Simulation summary

Q: What does r²SCAN with spin–orbit coupling give for CuInS2 (space group Pnma)?
A: The r2SCAN gap with the coupling is 0.68 eV.
In the lab, CuInS2 (chalcopyrite, I-42d) shows a band gap of 1.55 eV.

Q: What does r²SCAN with spin–orbit coupling give for the cesium mercury selenide Cs2HgSe2 (space group Pbam, No. 55)?
A: The r2SCAN gap with the coupling is 2.22 eV.
Experiment gives Cs2HgSe2 (Pbam) an optical gap of 3.0 eV (at an unstated temperature, by diffuse reflectance, on a powder).

Q: What does r²SCAN with spin–orbit coupling give for MgZnSeS (space group P3m1)?
A: The r2SCAN gap with the coupling is 2.22 eV.

Q: What does r²SCAN with spin–orbit coupling give for the silver copper indium sulfide AgCuIn10S16 (space group P-4m2, No. 115)?
A: The r2SCAN gap with the coupling is 0.21 eV.

Task: estimate the r²SCAN with spin–orbit coupling result for ZnSrOTe (space group P6_3mc, No. 186).
Answer: r2SCAN gap with the coupling 2.23 eV

Task: estimate the r²SCAN with spin–orbit coupling result for SrGe2P2 (space group P4_2mc, No. 105).
Answer: r2SCAN gap with the coupling 0.75 eV

Q: What does r²SCAN with spin–orbit coupling give for the cesium thallium tin selenide CsTlSnSe3 (space group C2/m, No. 12)?
A: The r2SCAN gap with the coupling is 1.76 eV.

Task: estimate the r²SCAN with spin–orbit coupling result for C14H16O2 (space group P-1, No. 2).
Answer: r2SCAN gap with the coupling 4.74 eV